Simulation summary

Formula, Space group, Case, Functional, Remark, Result, experiment
Bi2FeAlO6, "R3, rhombohedral", "Ru replacing Fe, 1 out of 4", DFT (PBEsol), not the ground state, unit-cell parameter a 5.486 Å; c-axis lattice parameter 13.48 Å; avg. dopant–NN distance (6 neighbors) 2.018 Å; per-atom volume change ΔV/V_0 -0.147 %, -
TaSeTe, "R3m, rhombohedral", "Bi replacing Se, doped with 8.33% bismuth", PBE+D3(BJ), -, unit-cell parameter a 3.557 Å; c-axis lattice parameter 19.61 Å; avg. dopant–NN distance (3 neighbors) 2.927 Å; per-atom volume change ΔV/V_0 2.244 %, -
SbAsO4, "P2_1/m, monoclinic", -, r2SCAN+D3(BJ), -, unit-cell parameter a 4.754 Å; cell length b 6.962 Å; c-axis lattice parameter 5.319 Å; density 4.932 g/cm3; mean nearest-neighbour distance 1.745 Å; angle β between the conventional lattice vectors a and c 94.39 degrees, "a = 4.794, b = 6.925, c = 5.307 Å (on the paper's own axes)"
ordered Sn0.5Ge0.5Se2, "P-3m1, trigonal", "Ga replacing Ge, 1 out of 4", PBE+D3(BJ), -, unit-cell parameter a 3.764 Å; c-axis lattice parameter 11.37 Å; avg. dopant–NN distance (6 neighbors) 2.622 Å; per-atom volume change ΔV/V_0 -1.834 %, -
RuWO5, "Amm2, orthorhombic", "N replacing O (next to 2 W), doped with 10% nitrogen", DFT (PBEsol), -, unit-cell parameter a 3.716 Å; cell length b 3.887 Å; c-axis lattice parameter 12.41 Å; avg. dopant–NN distance (2 neighbors) 1.847 Å; per-atom volume change ΔV/V_0 -0.073 %, -
Ga2AsP, P-4m2, -, DFT (PBE), -, unit-cell parameter a 3.977 Å; c-axis lattice parameter 11.24 Å, -
wurtzite cadmium sulfide, -, "Br replacing S, 1 out of 24", DFT (PBEsol), -, unit-cell parameter a 4.144 Å; c-axis lattice parameter 6.761 Å; avg. dopant–NN distance (4 neighbors) 2.840 Å; per-atom volume change ΔV/V_0 1.740 %, -
HfSnSSe3, "P3m1, trigonal", "Te replacing S, 1 out of 4", r2SCAN+D3(BJ), -, unit-cell parameter a 3.773 Å; c-axis lattice parameter 12.50 Å; avg. dopant–NN distance (3 neighbors) 2.866 Å; per-atom volume change ΔV/V_0 3.425 %, -
NbZrCN, "P4/mmm, tetragonal", -, DFT (PBEsol), -, unit-cell parameter a 3.174 Å; c-axis lattice parameter 4.531 Å; density 7.643 g/cm3; mean nearest-neighbour distance 2.245 Å; shortest interatomic distance 2.245 Å, -
Ga3Al3P2As4, "P3m1, trigonal", "Mg replacing Al (next to 1 As and 3 P), 1 out of 9", DFT (PBEsol), -, unit-cell parameter a 3.951 Å; c-axis lattice parameter 19.63 Å; avg. dopant–NN distance (4 neighbors) 2.528 Å; per-atom volume change ΔV/V_0 0.830 %, -
InAl5N6, Cm, -, DFT (PBE), -, unit-cell parameter a 11.75 Å; cell length b 3.191 Å; c-axis lattice parameter 7.578 Å, -
anti-K2NiF4-type Ca4P2O, -, "Cl replacing O, 1 out of 5", DFT (PBE), -, unit-cell parameter a 4.609 Å; c-axis lattice parameter 15.10 Å; avg. dopant–NN distance (4 neighbors) 2.537 Å; per-atom volume change ΔV/V_0 4.753 %, -
CdZnS2, R3m, -, DFT (PBEsol), -, unit-cell parameter a 3.938 Å; c-axis lattice parameter 39.22 Å, -
kesterite CZTSe, -, "Sb replacing Sn, 1 out of 4", DFT (PBEsol), -, unit-cell parameter a 5.685 Å; c-axis lattice parameter 11.32 Å; avg. dopant–NN distance (4 neighbors) 2.678 Å; per-atom volume change ΔV/V_0 0.562 %, -
ordered In0.5Al0.5P, "Cm, monoclinic", -, DFT (PBEsol), -, unit-cell parameter a 14.85 Å; cell length b 4.000 Å; c-axis lattice parameter 6.921 Å; density 3.719 g/cm3; mean nearest-neighbour distance 2.411 Å; angle β between the conventional lattice vectors a and c 117.7 degrees, -
Mg2Zn3O5, R3m, -, DFT (PBE), -, unit-cell parameter a 3.269 Å; c-axis lattice parameter 39.93 Å, -
ordered Sn0.25Si0.25Ge0.5, "P6_3mc, hexagonal", "Nb replacing Sn, 12.5% Nb-doped, at a (0001) biaxial strain of +0.8% (ordered structure's axes)", DFT (PBEsol), -, unit-cell parameter a 4.156 Å; c-axis lattice parameter 13.51 Å; avg. dopant–NN distance (4 neighbors) 2.516 Å; per-atom volume change ΔV/V_0 0.113 %, -
TiPtSTe3, Pm, -, PBE+D3(BJ), -, unit-cell parameter a 5.952 Å; cell length b 3.761 Å; c-axis lattice parameter 6.252 Å, -
TaMoS4, P-6m2, "As substituting for S (next to 3 Ta), 6.25% As", PBE+D3(BJ), -, unit-cell parameter a 3.219 Å; c-axis lattice parameter 12.11 Å; avg. dopant–NN distance (3 neighbors) 2.639 Å; per-atom volume change ΔV/V_0 0.370 %, -
ε-titanium hydride, -, "O replacing H, doped with 12.5% oxygen", r2SCAN meta-GGA, -, unit-cell parameter a 3.187 Å; c-axis lattice parameter 4.482 Å; avg. dopant–NN distance (10 neighbors) 2.135 Å; per-atom volume change ΔV/V_0 6.493 %, -
GaSb, I-4m2, -, DFT (PBE), -, unit-cell parameter a 5.548 Å; c-axis lattice parameter 3.137 Å; density 6.586 g/cm3; mean nearest-neighbour distance 2.883 Å; shortest interatomic distance 2.883 Å, "GaSb (cubic, F-43m): density = 5.61 g/cm³"
Mg2SnSiN4, "I-4, tetragonal", -, DFT (PBE), -, unit-cell parameter a 4.741 Å; c-axis lattice parameter 8.887 Å; density 4.179 g/cm3; mean nearest-neighbour distance 1.898 Å; shortest interatomic distance 1.775 Å, -
SnGeSiN4, "Cm, monoclinic", "Sb replacing Sn, 1 out of 4", DFT (PBE), -, unit-cell parameter a 10.27 Å; cell length b 6.049 Å; c-axis lattice parameter 5.940 Å; avg. dopant–NN distance (6 neighbors) 2.112 Å; per-atom volume change ΔV/V_0 0.929 %, -
Ti2SSe2Te, "P3m1, trigonal", "Sb replacing Ti (next to 3 Se and 3 Te), 1 out of 8", rev-vdW-DF2, -, unit-cell parameter a 3.503 Å; c-axis lattice parameter 12.97 Å; avg. dopant–NN distance (6 neighbors) 2.915 Å; per-atom volume change ΔV/V_0 2.066 %, -